Simulation summary

* Al<sub>4</sub>S<sub>4</sub>TeSe (Cm), ε<sub>biax</sub> = -4.5% in the (100) plane: rVV10 (remark: without LO-TO splitting) highest zone-center phonon frequency 511 cm⁻¹
* N (P63/mmc): HSE06+D3 (remark: without LO-TO splitting) highest zone-center phonon frequency 2556 cm⁻¹ [experiment: N2 (Pa-3): highest zone-centre phonon 2328 cm⁻¹ (Raman)]
* CaBiO<sub>2</sub>I (I4mm): DFT-HSE06 (remark: without LO-TO splitting) highest zone-center phonon frequency 449 cm⁻¹
* Sr<sub>2</sub>Ca<sub>2</sub>As<sub>2</sub>S (I4/mmm): DFT-r2SCAN (remark: without LO-TO splitting) highest zone-center phonon frequency 451 cm⁻¹
* Ti<sub>2</sub>SnS<sub>5</sub>Se (P3m1): r²SCAN+rVV10 (remark: without LO-TO splitting) highest zone-center phonon frequency 383 cm⁻¹
* YLuV<sub>2</sub>O<sub>8</sub> (I-4): DFT-PBEsol (remark: without LO-TO splitting) highest zone-center phonon frequency 830 cm⁻¹
* Cd2Ge2AsP2Sb (C2), on the lattice of Cd2Sn2AsP2Sb: DFT-r2SCAN (remark: without LO-TO splitting) highest zone-center phonon frequency 279 cm⁻¹
* Ba<sub>2</sub>PdPtH<sub>8</sub> (C2/m): DFT-HSE06 (remark: without LO-TO splitting) highest zone-center phonon frequency 2129 cm⁻¹
* Hg<sub>2</sub>MgSeTe<sub>2</sub> (Cm): PET-OMat-S (machine-learned potential) (remark: without LO-TO splitting) highest zone-center phonon frequency 266 cm⁻¹
* Sr<sub>6</sub>GeO<sub>8</sub> (Fm-3m): PET-OMat-S+D3(BJ) (machine-learned potential) (remark: without LO-TO splitting) highest zone-center phonon frequency 472 cm⁻¹
* ZrMo2O8 (C2/c), -2.25% uniaxial strain along [001], other dimensions held: DFT-r2SCAN (remark: without LO-TO splitting) highest zone-center phonon frequency 1026 cm⁻¹
* Sr<sub>5</sub>LaMg<sub>2</sub>Ag<sub>4</sub> (I4/mmm): DFT-PBEsol (remark: without LO-TO splitting) highest zone-center phonon frequency 168 cm⁻¹
* CaFe<sub>2</sub>Al<sub>3</sub> (P4/mmm), +1.12% shear, axes [110] and [001]: DFT-PBEsol (remark: doubtful: it relaxed to a cell whose proportions differ from the given one's by over 8%; without LO-TO splitting) highest zone-center phonon frequency 337 cm⁻¹
* Lu2CuAu (Fm-3m), on the lattice of Y2CuAu: DFT-HSE06 (remark: without LO-TO splitting) highest zone-center phonon frequency 110 cm⁻¹
* AgAl<sub>3</sub>P<sub>2</sub>Se<sub>2</sub> (P-4m2): DFT-r2SCAN (remark: without LO-TO splitting) highest zone-center phonon frequency 455 cm⁻¹
* InGa5Sb6 (P3m1): DFT-PBEsol (remark: without LO-TO splitting) highest zone-center phonon frequency 216 cm⁻¹